DFT results

We ran DFT (r2SCAN) on LaTiCuSi (Cmcm) (no spin) and found that its mean atomic volume is 20.4 Å^3/atom.

We ran DFT (r2SCAN) on Mn2NiCu2Al (C2/m) and found that its bulk elastic modulus is 129 GPa.

When copper aluminate (Imma) is calculated with r2SCAN+U, the mean atomic volume is 9.4 Å^3/atom. Experimentally, CuAl2O4 (Fd-3m) has a volume of 9.33 Å³/atom (diffraction).

We ran the learned potential PET-MAD, at its own relaxed structure and not DFT's on silicon ditelluride (Ibam) and found that its MLIP-relaxed volume is 37.39 Å^3/atom, its formation energy ΔEf with structures relaxed and evaluated by a machine-learned interatomic potential is -0.105 eV atom⁻¹ and its ΔE_MLIP vs. competing phases (all phases MLIP-relaxed) is 22 meV/atom.

We ran r2SCAN+U on VSiO3 (130) (C2/c) and found that its specific surface energy is 1.47 J/m².

When bismuth indate (010) (Cmc2_1) is calculated with DFT (r2SCAN), the specific surface energy is 0.68 J/m².

We ran r2SCAN+rVV10 on Ni3In2Bi5 (P-3m1) and found that its formation energy is -0.03 eV atom⁻¹.

When BaMn2SbP (Cmcm) is calculated with DFT (r2SCAN), the formation energy is -0.87 eV atom⁻¹.